Task: estimate the GFN1-xTB (tight binding) result for Si5Ge3 [P-43m, no. 215].
Answer: calculated energy gap 0.25 eV

Task: estimate the WC result for hexagonal ZnTe [P63mc, no. 186] ([11-20], [0001] shear strain component = +2.4%).
Answer: calculated energy gap 1.25 eV
When ZnTe (P63mc) is measured, the band gap is 2.3 eV (nanostructure, micro-photoluminescence of single nanowires at room temperature).